| crystal | symmetry | theory | result | experimental value |
|---|---|---|---|---|
| tetragonal BaNi₂P₂ | I4/mmm | r2SCAN+rVV10 | formation energy -0.90 eV/atom | - |
| B1 barium oxide | - | hybrid DFT (HSE06) | theoretical band gap Eg 3.32 eV | band gap = 4.2 eV (single crystal) |
| trigonal SrCoO₂ | P3₁21 | r2SCAN+U | density ρ 4.87 g/cm^3; formation energy with respect to competing phases 23 meV/atom | - |
| Na2CdGe2S6 | Cc | r2SCANh | volume 24.3 Å³ per atom | volume = 23.99 Å³/atom (296 K, diffraction) |
| rhombohedral Rb₃LaCl₆ | R3̄c | hybrid DFT (HSE06) | volume 38.7 Å³ per atom | - |
| trigonal MgZn₂As₂ | P3̄m1 | r2SCAN+rVV10 | total magnetic moment per atom 0.00 μB per atom | - |
| orthorhombic CsCuCrF₆ | Imma | r2SCAN+U | maximum spin polarization of the current over all directions 0.0 %; max. AM spin splitting 0.00 eV; average AM spin splitting 0.000 eV | - |
| monoclinic lithium niobate | P2₁/m | r2SCAN+rVV10 | volume 11.5 Å³ per atom | LiNbO3 (R3c): volume = 10.62 Å³/atom (293 K, diffraction) |
| orthorhombic BaFe₂S₃ | Cmcm | r2SCAN+rVV10 | volume 22.0 Å³ per atom | volume = 21.70 Å³/atom (diffraction) |
| triclinic La₆PdI₁₀ | P1̄ | r2SCAN+rVV10 | density ρ 5.19 g/cm^3; formation energy with respect to competing phases 44 meV/atom; atomization energy per atom 4.12 eV/atom | - |
| tetragonal NdRe₂Si₂ | I4/mmm | DFT (r2SCAN) | density ρ 10.75 g/cm^3; formation energy with respect to competing phases 106 meV/atom; total DOS at the Fermi energy 0.67 per eV per atom | - |
| monoclinic FeOsO₄ | C2/m | r2SCAN+U | volume 10.6 Å³ per atom | - |